{"formula": "orthorhombic SrO₂", "sg": "Immm", "case": "uniaxial ε_[100] = +2%, ε_⊥ = 0", "xc": "GGA-PBEsol", "strain-induced change in total energy [meV per atom]": 2.116, "uniaxial stress (tension positive) [GPa]": 2.594}
{"formula": "FeMn2Pt", "sg": "P4/mmm", "xc": "GGA-PBEsol", "remark": "doubtful", "compression modulus [GPa]": 208}
{"formula": "cubic ZrFe₂Ga", "sg": "Fm-3m", "case": "same cell size and shape as TiFe₂Ga", "xc": "LDA", "remark": "doubtful: a control may not isolate what it is meant to, or may not be quite as described", "mean density of states in a window of roughly ±0.2 eV centred on E_F [states/eV per atom]": 1.119, "mean Fermi velocity ⟨v_F⟩ [10⁵ m/s]": 2.122, "spin polarization near E_F [%]": -48.88, "maximum spin magnetic moment on a single atom [Bohr magnetons]": 0.352}
{"formula": "In2Al3As3P2", "sg": "Imm2", "case": "at 4 GPa", "xc": "GGA-PBEsol", "average volume per atom [Å3/atom]": 23}
{"formula": "orthorhombic YNaSSe", "sg": "Cmmm", "xc": "r²SCAN", "average volume per atom [Å3/atom]": 24}
{"formula": "orthorhombic InGa₃As₂Sb₂", "sg": "Amm2", "case": "at 4 gigapascals", "xc": "HSE", "calculated E_g [eV]": 0.4}
{"formula": "tetragonal Al₆P₅As", "sg": "P-4m2", "case": "uniaxial strain ε = +1.6% along [001]", "xc": "WC", "strain-induced change in total energy [meV per atom]": 1.353, "uniaxial stress (tension positive) [GPa]": 1.338}
{"formula": "spinel ZnGa2O4", "sg": "Fd-3m", "case": "+3% uniaxial strain along [110], other dimensions held", "xc": "r²SCAN", "remark": "without LO-TO splitting", "highest optical phonon frequency at Γ [cm^-1]": 682, "experiment": "unstrained ZnGa2O4 (Fd-3m): highest zone-centre phonon = 706 cm⁻¹ (powder, Raman)"}